DFT results

1. marcasite-type OsP2 (space group Pnnm), on the r2SCAN structure: PBEsol-1/2 calculated bandgap energy 0.98 eV; vs expt.: optical gap = 1.2 eV (ceramic, 298 K, diffuse reflectance)
2. A15 niobium-tin (space group Pm-3n): DFT-r2SCAN total magnetic moment per atom 0.13 μ_B/atom
3. chalcopyrite CdSnAs2 (space group I-42d): OFR2 lattice parameter along the a axis 6.105 Å, c-axis lattice parameter 11.962 Å; vs expt.: a = 6.092 Å (chalcopyrite, X-ray diffraction)
4. rutile-type iron(II) fluoride: vdW-DF2 effective isotropic shear modulus μ 30.8 GPa, E_iso 83.1 GPa, ν (polycrystalline) 0.351, elastic constant C11 111 GPa, elastic constant C12 85.6 GPa, elastic constant C13 74.5 GPa; vs expt.: C11 = 126.5 GPa (1.5 K), C12 = 98.72 GPa (1.5 K), C13 = 88.81 GPa (298 K)
5. kyawthuite (BiSbO4) (space group C2/c): r2SCANh heat of formation -1.50 eV/atom
6. FeGe(OH)6 (space group P1): DFT-r2SCAN cell volume per atom 7.5 Å³ per atom
7. rutile iridium oxide: B3LYP lattice parameter along the a axis 4.528 Å, c-axis lattice parameter 3.170 Å; vs expt.: a = 4.498, c = 3.154 Å (tetragonal)
8. calcium magnesium orthosilicate olivine: RPBE calculated bandgap energy 4.69 eV
9. nickel orthosilicate spinel: r2SCANh calculated bandgap energy 4.31 eV
10. pyrite-type ruthenium diselenide: r2SCANh lattice parameter along the a axis 5.950 Å; vs expt.: a = 5.933 Å (pyrite)
11. Rh2VSn (space group I4/mmm): BEEF-vdW (remark: in its own antiferromagnetic order) total magnetic moment per atom 0.00 μ_B/atom
12. rock-salt yttrium monosulfide: BEEF-vdW bulk modulus B0 93 GPa; vs expt.: bulk modulus = 96.95 GPa (single crystal, from ultrasonic single-crystal elastic constants)
13. Tb4GaSbS9 (space group Aea2), on the r2SCAN structure: mTASK (remark: 4f levels left out) calculated bandgap energy 3.49 eV; vs expt.: band gap = 2.44 eV (orthorhombic)
14. α-titanium (space group P6_3/mmc): OFR2 cell volume per atom 17.0 Å³ per atom; vs expt.: volume = 17.66 Å³/atom (diffraction)
15. CsMnBr3 (cesium manganese bromide) (space group P6_3/mmc): PBE+U cell volume per atom 35.6 Å³ per atom; vs expt.: volume = 32.76 Å³/atom (diffraction)
16. RbCoF3 (space group Pm-3m): PBE+D3 maximum phonon frequency at Γ with the non-analytical term correction 431 cm⁻¹
17. BiPS4 (bismuth thiophosphate) (space group Ibca): BEEF-vdW lattice parameter along the a axis 11.476 Å, cell parameter along the b axis 10.809 Å, c-axis lattice parameter 20.208 Å; vs expt.: a = 10.601, b = 11.112, c = 19.661 Å (diffraction, on the paper's own axes)
18. Pd2HfGa (space group Fm-3m): HSE06+D3 heat of formation -0.91 eV/atom
19. PbB4O7 (lead tetraborate) (space group Pmn2_1): r2SCAN, corrected for spin-orbit coupling calculated bandgap energy 4.22 eV
20. AlV4S8 (space group F-43m): PBE+U spin contribution to the V magnetic moment 1.69 μ_B
21. trigonal selenium (space group P3_221): r2SCAN+rVV10 (remark: of the electrons alone, at long wavelengths) n 3.29, optical birefringence 0.757; vs expt.: refractive index = 2.737 (trigonal, single crystal, at 1150 nm, in the basal plane, 296 K), size of the birefringence = 1.04 (trigonal)
22. orthorhombic tin selenide (space group Pnma): DFT-r2SCAN cell volume per atom 28.3 Å³ per atom; vs expt.: SnSe (Fm-3m): volume = 27.27 Å³/atom (diffraction)
23. Ba6Al4(B6O13)(B6O14)(BO3)2 (space group P-1): BLYP calculated bandgap energy 4.46 eV
24. SrMgF4 (strontium magnesium fluoride) (space group P2_1): r2SCAN+rVV10 lattice parameter along the a axis 7.411 Å, cell parameter along the b axis 16.837 Å, c-axis lattice parameter 7.772 Å, interaxial angle β 105.05 deg